Computed values

r²SCAN gives RaNiO3 in P63/mmc a calculated energy gap of 0.00 eV.

HSE06 predicts that tetraarsenic trisulfide (As4S3) in R3m has a calculated energy gap of 2.62 eV.

r²SCAN gives Cs2CuTe4TlV in P2_12_12_1 a calculated energy gap of 0.44 eV.

HSE06 gives AgLuS2 in I4_1md a calculated energy gap of 1.91 eV.

r²SCAN predicts that Li2PtSi3 in P63/mmc has a calculated energy gap of 0.00 eV.

HSE06 gives BiO4Sc in P2/c a calculated energy gap of 2.79 eV.

r²SCAN+rVV10 gives Al38CdSb40Ti in R3m a calculated energy gap of 0.00 eV.

Experiment gives MgSnN2 (alloy, Fm-3m) a band gap of 2.3 eV. HSE06 gives magnesium tin nitride (MgSnN2) in P-4m2 a calculated energy gap of 2.03 eV.

HSE06 predicts that Al2AuRbTe4 in P2/m has a calculated energy gap of 2.40 eV.

r²SCAN gives Mg3Mn2Mo7N14OZn3 in P3m1 a calculated energy gap of 0.61 eV.

r²SCAN predicts that Sr2ZrTi(BO3)4 in R-3 has a calculated energy gap of 3.24 eV.

r²SCAN+rVV10 gives SnGeTe2 in R3m a calculated energy gap of 0.50 eV.

HSE06 gives Bi3SnO7 in C2221 a calculated energy gap of 0.67 eV.

r²SCAN+rVV10 predicts that ScSiTe3 in R-3 has a calculated energy gap of 0.90 eV.

HSE06 gives ordered CdTe0.75Se0.25 in Pmm2 a calculated energy gap of 1.39 eV.

HSE06 predicts that Mn5S8Sc2 in I-4m2 has a calculated energy gap of 2.99 eV.

Experimentally, AsS3Sb (amorphous) has an optical gap of 1.93 eV (film, 298 K, indirect allowed Tauc fit, as-prepared, optical transmission). HSE06 gives AsS3Sb in Cmc2_1 a calculated energy gap of 0.71 eV.

Experiment gives In6S7 (P21/m) a band gap of 0.93 eV (optical band-edge spectroscopy). HSE06 gives hexaindium heptasulfide (In6S7) in P2_1/m a calculated energy gap of 0.81 eV.

HSE06 predicts that Bi4F2OSr8 in I4/mmm has a calculated energy gap of 1.44 eV.

As measured, BeO (P63mc) has a band gap of 10.6 eV. DD-RSH-CAM predicts that BeO in F-43m has a calculated energy gap of 10.92 eV.

HSE06 predicts that Si2TeS in Cc has a calculated energy gap of 1.06 eV.

HSE06 gives BaMnNd2S4Se in C2/m (remark: 4f levels left out) a calculated energy gap of 1.98 eV.

r²SCAN predicts that Rb4Zn6Ga4SnBi8Sb4 in I-42m has a calculated energy gap of 0.54 eV.

r²SCAN predicts that Au2O8Pd5 in Fdd2 has a calculated energy gap of 0.23 eV.

G0W0 with spin-orbit coupling gives TlBa2TaO6 in Fm-3m a calculated energy gap of 4.36 eV.

HSE06 gives Cu2ZnGeTe4 in Pc a calculated energy gap of 0.65 eV.

When SrPbO3 (Pnma) is measured, the band gap is 1.76 eV (optical). HSE06 gives orthorhombic strontium plumbate in Pnma a calculated energy gap of 1.37 eV.

HSE06 gives As2CaSi in I-42d a calculated energy gap of 1.55 eV.

HSE06 gives ordered Mg0.5Hg0.125Cd0.25Zn0.125Sb2 in P1 a calculated energy gap of 0.83 eV.

HSE06 predicts that NdO12Ta3Y2 in C2/c (remark: 4f levels left out) has a calculated energy gap of 5.73 eV.

r²SCAN predicts that LuS2 in P2_1/c has a calculated energy gap of 0.74 eV.

Experiment gives NaSb (P21/c) a band gap of 0.82 eV. HSE06 gives NaSb in P2_1/c a calculated energy gap of 0.90 eV.